[DFT-r2SCAN] CoNiCuAl3 (space group P3m1), -0.8% biaxial strain in the (11-20) plane: intrinsic resistivity at 300 K = 8.2 micro-ohm cm
[DFT-r2SCAN] NbTiN (space group P31m, no. 157) (remark: doubtful): intrinsic resistivity at 300 K = 66.4 micro-ohm cm
[DFT-PBEsol] Rh2ZnSi (space group P4/mmm), on the lattice of Rh2ZnAl: intrinsic resistivity at 300 K = 16.7 micro-ohm cm
[DFT-PBEsol] Hf3ZrCN3 (space group Pmm2, no. 25): intrinsic resistivity at 300 K = 13.0 micro-ohm cm
[DFT-PBEsol] TiTa2Ru (space group Immm, no. 71): intrinsic resistivity at 300 K = 9.9 micro-ohm cm
[DFT-r2SCAN] La4P3Se (space group I4/mmm, no. 139), cell parameters taken from Y4P3Se: intrinsic resistivity at 300 K = 18.6 micro-ohm cm
[DFT-r2SCAN] BaPdGeSi2 (space group I4mm): intrinsic resistivity at 300 K = 27.2 micro-ohm cm
[DFT-PBEsol] TiWZn4 (space group P4/mmm) (remark: doubtful): intrinsic resistivity at 300 K = 17.4 micro-ohm cm
[DFT-r2SCAN] CoPdSi (space group F-43m, no. 216): intrinsic resistivity at 300 K = 5.4 micro-ohm cm
[DFT-r2SCAN] ScAlSi (space group P-62m): intrinsic resistivity at 300 K = 62.5 micro-ohm cm
[DFT-PBEsol] ZrNbSi2As2 (space group P4mm, no. 99), cell parameters taken from TiNbSi2As2: intrinsic resistivity at 300 K = 18.2 micro-ohm cm
[DFT-PBEsol] CoPd5GeSi2 (space group Amm2, no. 38): intrinsic resistivity at 300 K = 34.5 micro-ohm cm
[DFT-r2SCAN] LiZn3 (space group P6_3/mmc, no. 194): intrinsic resistivity at 300 K = 6.8 micro-ohm cm
[DFT-PBEsol] HfNb5N6 (space group P-6m2, no. 187): intrinsic resistivity at 300 K = 23.5 micro-ohm cm
[DFT-PBEsol] Ti4Ru3Ag (space group Pmmm, no. 47): intrinsic resistivity at 300 K = 24.6 micro-ohm cm
[DFT-r2SCAN] Ag3Te2 (space group P4mm, no. 99): intrinsic resistivity at 300 K = 39.9 micro-ohm cm
[DFT-r2SCAN] Zr2AgAl2 (space group P4/mbm, no. 127): intrinsic resistivity at 300 K = 48.4 micro-ohm cm
[DFT-PBEsol] PdSnTe2 (space group R-3m, no. 166): intrinsic resistivity at 300 K = 15.0 micro-ohm cm
[DFT-PBEsol] HfLi2 (space group P6/mmm, no. 191): intrinsic resistivity at 300 K = 34.4 micro-ohm cm
[DFT-PBEsol] NiIn2 (space group Fm-3m, no. 225): intrinsic resistivity at 300 K = 4.7 micro-ohm cm
[DFT-r2SCAN] TaRuZnNi (space group Pmmm, no. 47): intrinsic resistivity at 300 K = 25.3 micro-ohm cm
[DFT-PBEsol] ZrCo2P2 (space group P-3m1, no. 164): intrinsic resistivity at 300 K = 35.0 micro-ohm cm
[DFT-PBEsol] BaLu2As2 (space group I4/mmm, no. 139): intrinsic resistivity at 300 K = 62.7 micro-ohm cm
[DFT-PBEsol] ScAg5Si (space group P4/mmm, no. 123): intrinsic resistivity at 300 K = 18.0 micro-ohm cm
[DFT-PBEsol] BaAu3 (space group R-3m, no. 166): intrinsic resistivity at 300 K = 21.5 micro-ohm cm
[DFT-r2SCAN] Nb4CN (space group P-3m1, no. 164): intrinsic resistivity at 300 K = 22.9 micro-ohm cm
[DFT-PBEsol] Ti3Mo4 (space group R-3m): intrinsic resistivity at 300 K = 34.7 micro-ohm cm
[DFT-PBEsol] Rh2NiZn4 (space group I4/mmm, no. 139): intrinsic resistivity at 300 K = 6.2 micro-ohm cm
[DFT-r2SCAN] BaRu2BP (space group I4mm): intrinsic resistivity at 300 K = 21.2 micro-ohm cm
[DFT-r2SCAN] B2 RuAl (space group Pm-3m, no. 221), -1.2% uniaxial deformation along [001]: intrinsic resistivity at 300 K = 6.7 micro-ohm cm; vs expt.: unstrained RuAl (Pm-3m): resistivity = 14.3 μΩ cm (polycrystal, 300 K, van der Pauw)
[DFT-PBEsol] Zr3PdAl3Si2 (space group P-62m, no. 189): intrinsic resistivity at 300 K = 117.1 micro-ohm cm
[DFT-r2SCAN] TiZrAg (space group I4mm, no. 107): intrinsic resistivity at 300 K = 23.7 micro-ohm cm